{"formula": "CoRhAs", "sg": "P-62m", "case": "at 6 GPa", "xc": "MACE-MPA-0 (machine-learned potential)", "volume [Å³/atom]": 13.5, "observed": "CoRhAs (Pnma) at ambient pressure: volume = 12.99 Å³/atom (diffraction)"}
{"formula": "Zn3MgO4", "sg": "Cm, #8", "case": "uniaxial strain ε = +0.5% along [001]", "xc": "SevenNet-l3i5 (machine-learned potential)", "volume [Å³/atom]": 12.4}
{"formula": "Al4C2Sn", "sg": "R3m", "xc": "GGA-PBE", "density [g/cm³]": 3.770, "mean distance to the nearest neighbour [Å]": 2.163, "lattice constant a [Å]": 3.267, "lattice constant c [Å]": 35.83, "mean distance from the Sn site to its 4 nearest neighbours [Å]": 3.144}
{"formula": "Pt5La", "sg": "P6/mmm, #191", "case": "+1.6% [1-100] uniaxial strain, lateral dimensions fixed", "xc": "optB88-vdW", "remark": "doubtful", "density of states within about 0.2 eV of the Fermi level [states/eV per atom]": 0.776}